DFT results

compound & symmetry & system & method & remark & volume [Å^3/atom] & expt. \\
\hline
Rb3NaAuICl2 & Pm & - & PBEsol+D3 & - & 34.9 & - \\
trigonal scandium carbide Sc$_{2}$C & P$\bar{3}$m1 & +1% biaxial strain in the (0001) plane & LDA & - & 17.3 & - \\
orthorhombic As4 In5 N1 & Imm2 & - & PBEsol & - & 25.1 & - \\
In4GaP2As3 & R3m & - & PBEsol & - & 26.0 & - \\
monoclinic Zr-Zn compound ZrZn$_{5}$ & P2/m & - & r²SCAN+D3(BJ)-ATM & - & 15.4 & - \\
hexagonal As1 Hf4 O2 Te1 & P$\bar{6}$m2 & - & optB88-vdW & - & 16.6 & - \\
hexagonal Sr-Pd-Ga compound Sr$_{2}$PdGa$_{3}$ & P$\bar{6}$m2 & - & r2SCAN & - & 25.3 & - \\
trigonal Mo1 S3 Se1 Ti1 & P3m1 & +0.75% uniaxial strain along [11-20] & r²SCAN+D3(BJ) & - & 19.2 & - \\
tetragonal iron oxide FeO$_{4}$ & I$\bar{4}$2m & at 6 GPa & rVV10 & - & 11.1 & - \\
orthorhombic Ge1 Si1 Ti1 & F222 & - & LAK & - & 15.1 & - \\
monoclinic rubidium potassium lead sulfide RbKPb$_{2}$S$_{3}$ & Cm & - & r²SCAN+SOC & - & 32.8 & - \\
hexagonal cobalt silicide Co$_{2}$Si & P$\bar{6}$2m & - & r2SCAN & - & 11.1 & Co2Si (Pnma): volume = 10.89 Å³/atom (diffraction) \\
Cu3VS3Se & R3m & +1.5% uniaxial strain along [11-20] & r2SCAN & - & 20.1 & - \\
trigonal Ni-In compound Ni$_{2}$In$_{3}$ & P$\bar{3}$m1 & +0.8% uniaxial strain along [11-20] & r²SCAN+rVV10 & - & 17.4 & unstrained Ni2In3 (P-3m1): volume = 17.65 Å³/atom (diffraction) \\
cubic rubidium technetium fluoride RbTcF$_{6}$ & Fm$\bar{3}$m & +3% biaxial strain in the (110) plane & r2SCAN & - & 26.3 & - \\
tetragonal Al1 B2 N3 & P$\bar{4}$m2 & - & r2SCAN & - & 7.3 & - \\
Y2PdGe & Amm2 & - & r2SCAN & - & 22.9 & - \\
VPt & P4/mmm & -1% uniaxial strain along [001] & MEAM (force field) & - & 13.9 & unstrained VPt (P4/mmm): volume = 14.08 Å³/atom (diffraction) \\
trigonal hafnium platinum titanium sulfide HfPtTi$_{2}$S$_{8}$ & P3m1 & - & rVV10 & - & 20.4 & - \\
orthorhombic Cu2 Hg1 Se2 Sn1 Te2 & Fmm2 & -0.5% uniaxial strain along [010] & r2SCAN & - & 27.4 & - \\
monoclinic Cu2 Hg1 In2 S1 Se4 & Cm & - & PBEsol & - & 24.2 & - \\
Lu2ZnTiO6 & R-3 & - & PBEsol & - & 11.5 & - \\
triclinic H3 S2 & P1 & at 1.5 GPa & rVV10 & - & 13.3 & - \\
trigonal magnesium zinc oxide MgZn$_{2}$O$_{3}$ & P3m1 & at 5 GPa & PBEsol & - & 11.5 & - \\
cubic yttrium aluminum fluoride YAlF$_{6}$ & Fm$\bar{3}$m & -1.5% biaxial strain in the (001) plane & BLYP & - & 16.0 & - \\
Ba2Y2LiAg3 & I4mm & -1.5% uniaxial strain along [001] & HISS & - & 29.6 & - \\
monoclinic Co-Cu compound CoCu$_{3}$ & C2/m & - & HSE06 & doubtful & 11.9 & - \\
rock-salt SrSe & - & -1.2% biaxial strain in the (001) plane & r²SCAN+D3(BJ) & - & 29.7 & unstrained SrSe (Fm-3m): volume = 30.23 Å³/atom (diffraction) \\
trigonal mercury telluride HgTe & P3$_{2}$21 & +1% biaxial strain in the (11-20) plane & HSE06 & - & 33.7 & unstrained HgTe (F-43m): volume = 33.50 Å³/atom (diffraction) \\
cubic Ca-Li-Sc-In compound CaLiScIn & F$\bar{4}$3m & - & PET-OMAD-S (machine-learned potential) & - & 23.9 & - \\
cubic Ni-Al compound Ni$_{3}$Al & Fm$\bar{3}$m & - & EAM (force field) & - & 12.3 & - \\
NaLiTe & P42/mmc & - & SCAN+rVV10 & - & 27.7 & NaLiTe (Pnma): volume = 25.07 Å³/atom (diffraction) \\